Computed values

Pb3HfSn2O9 (Cmmm) | SevenNet-0 (machine-learned potential) | volume per atom: 14.2 A^3/atom
ordered Hf0.75Ti0.25N (R-3m, rhombohedral), (0001) plane strained biaxially by +2% | DFT (r2SCAN) | volume per atom: 11.3 A^3/atom
ferroelectric LiTaO3 (R3c) | DFT (LDA) | volume per atom: 10.2 A^3/atom [observed: volume = 10.56 Å³/atom (diffraction)]
Rh5B4 (P63/mmc, hexagonal), at 15 GPa | DFT-PBEsol | volume per atom: 10.1 A^3/atom [observed: Rh5B4 (P63/mmc) at ambient pressure: volume = 10.72 Å³/atom (diffraction)]
In5AlN6 (R3, rhombohedral), (0001) plane strained biaxially by -3.6% | GFN1-xTB (tight binding) | volume per atom: 15.8 A^3/atom
InS (Fm-3m) | DFT (r2SCAN) | volume per atom: 22.4 A^3/atom [observed: InS (Pnnm): volume = 23.29 Å³/atom (diffraction)]
GaAlB2As4 (Pmm2, orthorhombic) | DFT (LDA) | volume per atom: 20.4 A^3/atom
ordered Ga0.5Sc0.5N (Pmc21, orthorhombic) | DFT-PBE | volume per atom: 13.1 A^3/atom
HfWN2 (P-6m2, hexagonal) | PET-MAD-S 1.6 (machine-learned potential) | volume per atom: 10.6 A^3/atom
YPaO4 (I41/amd, tetragonal) | MACE-MPA-0+D3(BJ) (machine-learned potential) | volume per atom: 12.9 A^3/atom
CsCl-type TiCo, uniaxially strained by -2.25% along [111] | DFT-PBE (remark: doubtful) | volume per atom: 13.0 A^3/atom
Pb3ZrSn2O9 (P4mm, tetragonal) | rev-vdW-DF2 | volume per atom: 14.2 A^3/atom
zinc-blende HfC (F-43m) | SCAN | volume per atom: 15.6 A^3/atom
HfPtS4 (P2/m, monoclinic), (100) plane strained biaxially by -0.75% | DFT (LDA) | volume per atom: 19.0 A^3/atom
SrHfO3 (Cmcm) | PET-MAD-S 1.6+D3(BJ) (machine-learned potential) | volume per atom: 13.6 A^3/atom
ordered InSe0.5S0.5 (P-6m2, hexagonal) | PBE+D3(BJ) | volume per atom: 27.7 A^3/atom
AlBN2 (P-6m2, hexagonal) | PBE+D3(BJ) | volume per atom: 12.2 A^3/atom
La2CoTiO6 (P4/mmm) | CHGNet 0.3.0 (machine-learned potential) | volume per atom: 12.2 A^3/atom
tungsten disulfide (P63/mmc, hexagonal) | GFN1-xTB (tight binding) | volume per atom: 17.1 A^3/atom [observed: volume = 17.68 Å³/atom (diffraction)]
CuZr (Cmcm), -3% biaxial strain in the (100) plane | EAM (force field) (remark: doubtful: it relaxed to a cell whose proportions differ from the given one's by over 8%) | volume per atom: 17.6 A^3/atom
TiVO4 (Pc, monoclinic), (001) plane strained biaxially by +0.75% | PET-OMat-S (machine-learned potential) | volume per atom: 10.7 A^3/atom
LiZnB2 (P-6m2, hexagonal), at 6 GPa | DFT-PBE | volume per atom: 9.9 A^3/atom
Ta2V3Ge (P63/mmc) | DFT-PBE | volume per atom: 15.2 A^3/atom
PbGeAs2 (R3m, rhombohedral) | PBE+D3(BJ) | volume per atom: 30.0 A^3/atom